DFT results

r²SCAN predicts that rock salt NaH has a static dielectric constant of 8.6.
GGA-PBE predicts that SnSi7C8 (space group Pm) has a static dielectric constant of 11.0.
GGA-PBEsol predicts that Zn3SeTe2 (space group P3m1) (remark: doubtful) has a static dielectric constant of 11.8.
GGA-PBEsol predicts that NaCl-type SrS has a static dielectric constant of 11.5. Experiment gives it a static permittivity of 9.4.
PBE+D3(BJ) gives Se2S (space group C2) (remark: doubtful) a static dielectric constant of 15.3.
GGA-PBEsol predicts that antifluorite Na2O has a static dielectric constant of 7.2. Measurements on it find a static permittivity of 15 (at 450 MHz).
GGA-PBEsol predicts that nitratine (NaNO3) has a static dielectric constant of 5.5. In the lab, it shows a static permittivity of 6.85 (powder, 292 K, radio-frequency dielectric measurement).
GGA-PBEsol predicts that vacancy-ordered double perovskite SnRb2Cl6 (space group Fm-3m) has a static dielectric constant of 7.6.
GGA-PBEsol predicts that GaAlS3 (space group Cc) has a static dielectric constant of 9.9.
GGA-PBEsol predicts that Zn3MgO4 (space group Pm-3m) has a static dielectric constant of 20.3.
DFT-LDA gives B2PN (space group Cm) (remark: doubtful) a static dielectric constant of 9.5.
r²SCAN predicts that LiH2N (space group Fddd) has a static dielectric constant of 6.1.